DFT results

According to GW (G0W0 from PBEsol), Sr₂Ta₂O₇ in Cmcm, orthorhombic has a calculated minimum direct band gap of 4.678 eV. Experimentally, it has a band gap of 4.5 eV.
At the HSE level, SrB2PtO6 in R-3 (at 2 GPa) shows a calculated minimum direct band gap of 4.269 eV.
According to vdW-DF3-opt2, PbCO₂Cl in C2/m, monoclinic (-2% isotropic strain within the (010) plane) has a calculated minimum direct band gap of 3.034 eV.
At the HSE level, B₃AlP₃As in Amm2, orthorhombic (at 3 gigapascals) shows a calculated minimum direct band gap of 0.689 eV.
According to LDA (VWN), rock-salt ZnO (uniaxial strain ε = -1.5% along [111]) has a calculated minimum direct band gap of 2.268 eV. When unstrained ZnO (P63mc) is measured, the band gap is 3.24 eV (powder, diffuse reflectance).
At the GGA-PBEsol level, Cs₂PdC₂ in P-3m1, trigonal shows a calculated minimum direct band gap of 1.732 eV.
According to HISS, KGaH₄ in F-43m, cubic has a calculated minimum direct band gap of 6.636 eV.
According to r²SCAN, Ba₂SrAl₂O₆ in C2/m, monoclinic has a calculated minimum direct band gap of 3.362 eV.
At the HSE level, SiGe in Pnnm, orthorhombic shows a calculated minimum direct band gap of 1.074 eV.
According to HISS, In₅P₂Sb₃ in I-4m2, tetragonal has a calculated minimum direct band gap of 0.607 eV.
According to DD-RSH-CAM, Rb₂Li₂PbO₄ in C2/m, monoclinic has a calculated minimum direct band gap of 4.533 eV.
According to HSE, BaSbAsO₆ in P312, trigonal (at 4 gigapascals) has a calculated minimum direct band gap of 5.424 eV.